First-principles data

Ge3Si7 (space group Cm), -1.6% uniaxial strain along [010] | HSE06@PBE | computed lowest direct bandgap: 1.247 eV
TaWSi₄ (space group C2/m), +1.2% biaxial strain in the (010) plane | rev-vdW-DF2 | density of states within about 0.2 eV of the Fermi energy: 0.257 states/eV per atom
ordered W₀.₅Mo₀.₅Se₂ (space group P6̄m2) | r2SCAN | computed E_gap: 0.89 eV; vs experiment: W0.5Mo0.5Se2 (monolayer, P63/mmc): optical gap = 1.57 eV (monolayer, 300 K, photoluminescence)
L12 ThRh₃ | SevenNet-0 (machine-learned potential) | atomic volume: 17.7 Å^3/atom; vs experiment: volume = 17.73 Å³/atom (diffraction)
ordered Ta₀.₅Nb₀.₅As (space group Imm2) | MACE-MPA-0+D3(BJ) (machine-learned potential) | atomic volume: 17.0 Å^3/atom
Fe2CoNi (space group P4/mmm) | EAM (force field) | elastic stiffness c44: 116.1 GPa
AuC₆ (space group P6/mmm), at 6 GPa | r2SCAN+SOC | density of states within about 0.2 eV of the Fermi energy: 0.145 states/eV per atom
Li₂MgSb₂O₇ (space group I4/mmm), at 6 GPa | PBE | relative volume change: -5.569 %
InScO₃ (space group P3m1), -2.4% biaxial strain in the (11-20) plane | MACE-MPA-0 (machine-learned potential) | atomic volume: 11.9 Å^3/atom
SiC (space group P6₃/mmc) | PBE | density of states within about 0.2 eV of the Fermi energy: 0.103 states/eV per atom
ordered Ge₁.₅Si₁.₅P₄ (space group P6̄) | PET-OMat-S (machine-learned potential) | elastic stiffness c44: 28.62 GPa
ordered Sn₀.₇₅Ge₀.₂₅Se₂ (space group C2/m) | HSE06+D3(BJ) (remark: doubtful: it includes the strain energy of another functional's geometry) | configurational energy (P3̄m1 ordering taken as zero): -0.053 meV/atom
GeBiSbTe4, sheet | PBEsol | ionization potential: 5.12 eV
ordered Ga₁.₅Al₀.₅O₃ (space group Cm), +1.5% uniaxial strain along [001] | GLLB-SC | harmonic mean of the directional hole effective masses: 3.687 m0
CaTi₄S₈ (space group R3̄m), +2% uniaxial strain along [11-20] | PBE | cell length a: 6.873 Å | lattice parameter c: 20.29 Å | ρ_calc: 2.895 g/cm^3 | ⟨dNN⟩: 2.467 Å | shortest Ca–X distance (X in the first shell): 2.796 Å | longest center-to-vertex distance in the Ca coordination polyhedron: 2.801 Å
Sn2GeSi5 (space group Cm), +2% uniaxial strain along [100] | PBEsol | computed E_gap: 0.00 eV
C1b MnPtSn, at 12 GPa | PBEsol | wavenumber of the lowest-lying optical phonon at the Brillouin zone centre (negative if imaginary): 198.7 cm^-1
SrPbTi₂O₆ (space group Pmm2), +1.5% shear strain between [001] and [100] | LDA (remark: doubtful) | harmonic mean of the directional hole effective masses: 1.423 m0
NaCu₄Se₃ (space group P4/mmm) | PBEsol | enthalpy of formation: -0.30 eV per atom
Pb3Ti2SnO9 (space group P4/mmm) | PBEsol | atomic volume: 12.5 Å^3/atom
Zr₂Nb₃C₂N₃ (space group I4mm), +3% biaxial strain in the (100) plane, other dimensions held | r2SCAN | density of states within about 0.2 eV of the Fermi energy: 0.366 states/eV per atom | elastic strain energy: 38.42 meV/atom | average in-plane stress (σxx + σyy)/2 (tensile > 0): 16.38 GPa
ordered WS₁.₇₅Se₀.₂₅ (space group Pm) | PBE0@PBE | computed lowest direct bandgap: 2.569 eV
CdCuH₂F₂ (space group Cmmm) | LDA | density of states within about 0.2 eV of the Fermi energy: 0.240 states/eV per atom
Ba₃PbF₈ (space group Pm3̄m) | SevenNet-0 (machine-learned potential) | atomic volume: 19.9 Å^3/atom
ordered Sn₀.₅Ge₀.₅Sb₂Te₄, 2D slab | LDA | effective mass of electrons: 0.10 m0
RuWTi₂O₈ (space group Cm) | r2SCAN | ρ_calc: 5.805 g/cm^3 | ⟨dNN⟩: 1.876 Å | cell length a: 12.56 Å | b-axis length: 3.861 Å | lattice parameter c: 6.409 Å | lattice angle β of the conventional cell: 110.6 deg
ordered Cd₀.₂₅Zn₀.₇₅Te (space group Cm), -2.25% biaxial strain in the (001) plane, other dimensions held | GLLB-SC | harmonic mean of the directional hole effective masses: 0.227 m0
NdNiPdAl₃ (space group P6₃/mmc), -1.5% biaxial strain in the (0001) plane, other dimensions held | PBEsol (remark: doubtful) | density of states within about 0.4 eV of the Fermi energy: 1.681 states/eV per atom | spin polarisation near the Fermi level: 65.99 % | elastic strain energy: 28.14 meV/atom
ordered ZnSe₀.₅Te₀.₅ (space group R3m) | PBE | cell length a: 4.222 Å | lattice parameter c: 20.66 Å | ρ_calc: 5.270 g/cm^3 | ⟨dNN⟩: 2.535 Å
Fe2Ag4GaSi (space group R-3m) | LDA | computed E_gap: 0.00 eV
InGa3N4 (space group P3m1), -2.4% uniaxial strain along [0001], other dimensions held | MACE-MPA-0 (machine-learned potential) | elastic strain energy: 7.230 meV/atom | uniaxial normal stress (compression negative): -7.653 GPa
TaGe (space group F4̄3m) | PBEsol (remark: without LO-TO splitting) | highest-frequency Γ mode without LO–TO splitting: 244 cm^-1